Calculations on HfCrF6 in I4/mmm with r2SCAN+U yield a volume per atom of 17.3 A^3/atom.

With r2SCAN+rVV10, we obtain for Bi2TeS2 in R3m a volume per atom of 28.8 A^3/atom.

Calculations on Au2GeSeS2 in Cmc21 with r2SCAN+rVV10 yield a volume per atom of 23.6 A^3/atom.

Calculations on CdCu2SiTe2Se2 in C2 with r²SCAN yield a volume per atom of 25.1 A^3/atom.

With r²SCAN, we obtain for V2LiN3 in P63/mcm a volume per atom of 8.3 A^3/atom.

When Ga2O3 (C2/m) is measured, the volume is 10.44 Å³/atom (273 K, diffraction). Calculations on gallium sesquioxide in Cc with r²SCAN yield a volume per atom of 13.8 A^3/atom.

With rev-vdW-DF2, we obtain for Sc5SbTe5 in Cm a volume per atom of 26.7 A^3/atom.

As measured, Ca2Ta2O7 (Fd-3m) has a volume of 12.67 Å³/atom (diffraction). With r²SCAN, we obtain for calcium pyrotantalate in Fd-3m a volume per atom of 12.9 A^3/atom.

With r2SCAN+rVV10, we obtain for NaGeSbTe3 in P3m1 a volume per atom of 29.6 A^3/atom.

In experiments on SrC4H4O6·H2O (P21), the volume is 10.15 Å³/atom (298 K, diffraction). Calculations on SrC4H4O6·H2O in P21 with r2SCAN+rVV10 yield a volume per atom of 9.8 A^3/atom.

With r²SCAN, we obtain for Ru2BaO6 in P-31m a volume per atom of 14.9 A^3/atom.

Calculations on ScMoSi in Pnma with r²SCAN yield a volume per atom of 16.9 A^3/atom.

Calculations on Ca3K2Si3O10 in P-1 with HSE06 yield a volume per atom of 13.8 A^3/atom.

With r²SCAN, we obtain for V3GeN in Cmcm a volume per atom of 11.7 A^3/atom.

With rev-vdW-DF2, we obtain for Cu2Te3 in C2/m a volume per atom of 23.2 A^3/atom.

In experiments on Zn2Ti (P63/mmc), the volume is 15.19 Å³/atom (diffraction). With r²SCAN, we obtain for MgZn2-type Zn2Ti a volume per atom of 14.8 A^3/atom.

Calculations on GaCo2La in Pmma with PBEsol yield a volume per atom of 16.9 A^3/atom.

With r²SCAN, we obtain for PmCu in Cmcm a volume per atom of 22.9 A^3/atom.

With r²SCAN, we obtain for Ga3Ba4Si in Pmm2 a volume per atom of 34.8 A^3/atom.

With r²SCAN, we obtain for popovite (Cu5O10As2) a volume per atom of 11.5 A^3/atom.

Calculations on Na2CdCl4 in Pbam with r2SCAN+rVV10 yield a volume per atom of 22.9 A^3/atom.

With r2SCAN+rVV10, we obtain for ScCoCl in P-3m1 a volume per atom of 19.3 A^3/atom.

With r²SCAN, we obtain for AlCa3N3 in P21/c a volume per atom of 14.5 A^3/atom.

With r²SCAN, we obtain for TiTaN in P4/nmm a volume per atom of 12.7 A^3/atom.